Computed values

When Ta2NbW5 [P-4m2, tetragonal] is calculated with r2SCAN, the density of states within about 0.2 eV of the Fermi level is 0.482 states/eV per atom. When Ti6O [P-31m] (-1% uniaxial strain along [11-20]) is calculated with r2SCAN, the density of states within about 0.2 eV of the Fermi level is 0.691 states/eV per atom, the energy relative to the unstrained cell is 0.796 meV/atom and the uniaxial stress, positive in tension is -1.592 GPa. We ran BEEF-vdW on Ti2Co [I4/mcm, tetragonal] and found that its density of states within about 0.2 eV of the Fermi level is 1.472 states/eV per atom. We ran HSE06 on A15 V3Ga ((001) biaxial strain, ε = -3%) and found that its density of states within about 0.2 eV of the Fermi level is 0.665 states/eV per atom, its energy relative to the unstrained cell is -5.426 meV/atom and its mean in-plane stress, positive in tension is -4.643 GPa. When Cu2PbS2Se [Imm2, orthorhombic] is calculated with PBEsol, the density of states within about 0.2 eV of the Fermi level is 0.654 states/eV per atom, the shear modulus (Hill average) is 16.18 GPa, the Young's modulus (Hill average) is 44.92 GPa, the Poisson's ratio (Hill average) is 0.389, the longitudinal speed of sound in a polycrystal is 3.800 km/s and the transverse speed of sound in a polycrystal is 1.622 km/s. We ran PBEsol on Mg2In [P-62m, hexagonal] (remark: doubtful) and found that its density of states within about 0.2 eV of the Fermi level is 0.343 states/eV per atom. When Ba2PtAgN [P4/mmm, tetragonal] is calculated with HSE06, the density of states within about 0.2 eV of the Fermi level is 0.333 states/eV per atom, the shear modulus (Hill average) is 28.94 GPa, the Young's modulus (Hill average) is 74.39 GPa, the elastic constant C11 is 85.81 GPa, the elastic constant C12 is 23.03 GPa and the elastic constant C13 is 30.36 GPa. We ran PBEsol on Mg2ScZrAu2Cu2 [P-4m2] and found that its density of states within about 0.2 eV of the Fermi level is 0.584 states/eV per atom, its shear modulus (Hill average) is 37.15 GPa, its Young's modulus (Hill average) is 100.0 GPa, its elastic constant C11 is 178.3 GPa, its elastic constant C12 is 50.49 GPa and its elastic constant C13 is 93.72 GPa. We ran PBEsol on ScZrSi2Bi2 [P4mm] and found that its density of states within about 0.2 eV of the Fermi level is 0.462 states/eV per atom, its shear modulus (Hill average) is 64.76 GPa, its Young's modulus (Hill average) is 155.8 GPa, its elastic constant C11 is 163.8 GPa, its elastic constant C12 is 54.88 GPa and its elastic constant C13 is 54.28 GPa. We ran rVV10 on SnCd4Se4Te [R3m, rhombohedral] and found that its density of states within about 0.2 eV of the Fermi level is 0.145 states/eV per atom. We ran optPBE-vdW on LaCuAs [P63/mmc] (on the lattice of LaAgAs) and found that its density of states within about 0.2 eV of the Fermi level is 0.993 states/eV per atom. We ran r2SCAN on Pb2BiNbO6 [P4/mmm, tetragonal] and found that its density of states within about 0.2 eV of the Fermi level is 0.182 states/eV per atom. When ZrW2Mo5 [I4/mmm, tetragonal] is calculated with PBEsol, the density of states within about 0.2 eV of the Fermi level is 0.532 states/eV per atom, the shear modulus (Hill average) is 111.0 GPa, the Young's modulus (Hill average) is 291.2 GPa, the elastic constant C11 is 396.8 GPa, the elastic constant C12 is 222.3 GPa and the elastic constant C13 is 158.1 GPa. We ran M06-SX on HfZrS3Te [P3m1, trigonal] and found that its density of states within about 0.2 eV of the Fermi level is 0.104 states/eV per atom. We ran LDA on CaZr2Ir2 [I4/mmm] (+3% biaxial strain in the (001) plane, other dimensions held) and found that its density of states within about 0.2 eV of the Fermi level is 0.796 states/eV per atom. We ran AM05 on Ag3Rh [P63/mmc, hexagonal] (remark: doubtful: the average over energy may be far from the value at the Fermi level itself, and can even change the other way) and found that its density of states within about 0.2 eV of the Fermi level is 0.876 states/eV per atom. When Zn5Ag [P4/mmm, tetragonal] is calculated with optB88-vdW, the density of states within about 0.2 eV of the Fermi level is 0.281 states/eV per atom. When α′-Ag3In [Pm-3m, cubic] is calculated with BEEF-vdW, the density of states within about 0.2 eV of the Fermi level is 0.324 states/eV per atom and the mean Fermi velocity is 11.77 10⁵ m/s. When Mg2La2Ag2Si3Ge [C2, monoclinic] is calculated with vdW-DF-cx, the density of states within about 0.2 eV of the Fermi level is 0.455 states/eV per atom. When TaZr2SiC4 [P3m1, trigonal] (at 4.5 GPa) is calculated with HSE06, the density of states within about 0.2 eV of the Fermi level is 0.392 states/eV per atom. We ran MS-PBEl on TiIrAgAl6 [P4mm, tetragonal] and found that its density of states within about 0.2 eV of the Fermi level is 0.388 states/eV per atom. When PtPdGeSi [Pmn21, orthorhombic] (in the PtNiGeSi lattice) is calculated with optB86b-vdW, the density of states within about 0.2 eV of the Fermi level is 0.233 states/eV per atom. When Zn2SeTe [R-3m, rhombohedral] (in the Sn2SeTe lattice) is calculated with LDA, the density of states within about 0.2 eV of the Fermi level is 0.858 states/eV per atom. As measured, unstrained ReO3 (Pm-3m) has a plasma energy of 5.5 eV. We ran r2SCAN on cubic ReO3 [Pm-3m] (+1% uniaxial strain along [111]) and found that its density of states within about 0.2 eV of the Fermi level is 0.216 states/eV per atom, its mean Fermi velocity is 8.840 10⁵ m/s, its Drude plasma energy (mean over directions) is 5.843 eV, its Drude plasma energy (in the basal plane) is 5.816 eV, its Drude plasma energy (along c) is 5.897 eV and its resistivity times mean free path, ρλ (mean over directions) is 13.03 10⁻¹⁶ Ω m². When TiAl2 [P6/mmm, hexagonal] is calculated with PBEsol, the density of states within about 0.2 eV of the Fermi level is 1.029 states/eV per atom and the mean Fermi velocity is 2.487 10⁵ m/s. We ran PBEsol on W2Co3Al [Cmmm, orthorhombic] ((001) biaxial strain, ε = -2.4%) and found that its density of states within about 0.2 eV of the Fermi level is 0.882 states/eV per atom, its energy relative to the unstrained cell is 20.21 meV/atom and its mean in-plane stress, positive in tension is -10.33 GPa. When Ba3InO [Pm-3m] is calculated with rev-vdW-DF2, the density of states within about 0.2 eV of the Fermi level is 0.982 states/eV per atom. We ran r2SCAN+SOC on Fr2ZnF5 [P4/mmm] (remark: doubtful: the average over energy may be far from the value at the Fermi level itself, and can even change the other way) and found that its density of states within about 0.2 eV of the Fermi level is 0.886 states/eV per atom. We ran LAK on YNi2Al [P63/mmc] and found that its density of states within about 0.2 eV of the Fermi level is 0.584 states/eV per atom. We ran r2SCAN on TaMo5 [Cmmm] (at 10 GPa) and found that its density of states within about 0.2 eV of the Fermi level is 0.462 states/eV per atom. When TiV3 [P4/nmm, tetragonal] is calculated with HSEsol, the density of states within about 0.2 eV of the Fermi level is 1.209 states/eV per atom. We ran HSE06 on TaAl2 [P6222, hexagonal] (at 10 GPa) and found that its density of states within about 0.2 eV of the Fermi level is 0.401 states/eV per atom.